{"formula": "V10CoNi", "sg": "C2/m, #12", "xc": "r2SCAN meta-GGA", "electronic DOS in a window of about ±0.4 eV centered on the Fermi energy [states/eV per atom]": 1.141, "maximum phonon frequency at Γ (simulation cell) [cm⁻¹]": 312.4}
{"formula": "Rb5AgC2O6F2", "sg": "Pm, #6", "xc": "r2SCAN meta-GGA", "remark": "doubtful", "hole conductivity effective mass (directional harmonic mean) [m_0]": 7.553}
{"formula": "BAl2P2As", "sg": "I-4m2", "xc": "PET-OMAD-S (machine-learned potential)", "Hill shear modulus [GPa]": 48.38, "isotropic Young's modulus in the Voigt–Reuss–Hill (VRH) scheme [GPa]": 124.2, "elastic stiffness constant C11 [GPa]": 156.8, "elastic stiffness constant C12 [GPa]": 48.42, "elastic stiffness constant C13 [GPa]": 70.72, "elastic stiffness constant C33 [GPa]": 173.0}
{"formula": "BeSiSb2", "sg": "I-42d", "xc": "DFT-LDA", "elastic stiffness constant C13 [GPa]": 44.04, "elastic stiffness constant C33 [GPa]": 109.1, "elastic stiffness constant C44 [GPa]": 53.06, "Poisson's ratio (Voigt–Reuss–Hill average)": 0.229, "longitudinal wave velocity of the polycrystalline aggregate [km/s]": 5.003, "S-wave velocity of the polycrystalline material [km/s]": 2.965}
{"formula": "TiNi2Pb", "sg": "Fm-3m, #225", "xc": "DFT (PBEsol)", "E_f [eV atom⁻¹]": -0.17}
{"formula": "Sr2LuAsO6", "sg": "C2/m, #12", "xc": "r2SCAN meta-GGA", "lowest optical-branch frequency at the BZ center (negative for an imaginary mode) [cm⁻¹]": 31.50, "average electronic part of the relative permittivity": 3.884, "zero-frequency electronic refractive index (directional average)": 1.971}
{"formula": "InNbO4", "sg": "Pnc2", "case": "-2.4% biaxial strain in the (001) plane", "xc": "DFT (PBEsol)", "remark": "without LO-TO splitting", "ω_max(Γ) [cm⁻¹]": 837, "experiment": "unstrained InNbO4 (P2/c): highest zone-centre phonon 817 cm⁻¹ (powder, Raman spectroscopy)"}
{"formula": "RbNa2H3", "sg": "Immm, #71", "case": "under uniaxial strain of +1.5% in the [001] direction", "xc": "r2SCAN meta-GGA", "strain-induced change in total energy [meV atom⁻¹]": 0.399, "tension-positive uniaxial stress [GPa]": 0.458}
{"formula": "antiperovskite Mn3InN", "sg": "Pm-3m, #221", "xc": "MS2", "calculated energy band gap [eV]": 0.00}
{"formula": "InGaSeTe", "sg": "P3m1", "xc": "r²SCAN+D3(BJ)", "lowest optical-branch frequency at the BZ center (negative for an imaginary mode) [cm⁻¹]": 16.06}
{"formula": "Ag2ZnSnS3Se", "sg": "P1, #1", "xc": "r2SCAN meta-GGA", "calculated energy band gap [eV]": 0.83}
{"formula": "chalcopyrite lithium aluminum ditelluride", "xc": "r2SCAN meta-GGA", "remark": "without LO-TO splitting", "ω_max(Γ) [cm⁻¹]": 338}
{"formula": "ZnCd3SeS2Te", "sg": "Cm, #8", "xc": "SOGGA", "remark": "doubtful: it includes the strain energy of another functional's geometry", "E_f [eV atom⁻¹]": -0.47}
{"formula": "AgSnSb", "sg": "F-43m, #216", "xc": "r2SCAN meta-GGA", "volume [Å³ per atom]": 26.3}
{"formula": "CsRbCa2As2", "sg": "P4mm, #99", "xc": "DFT (PBEsol)", "remark": "without LO-TO splitting", "ω_max(Γ) [cm⁻¹]": 220}
{"formula": "SrCd2Sn2", "sg": "I4/mmm, #139", "case": "at the lattice parameters of SrCd2Ge2", "xc": "HSE06 hybrid DFT", "calculated energy band gap [eV]": 0.00}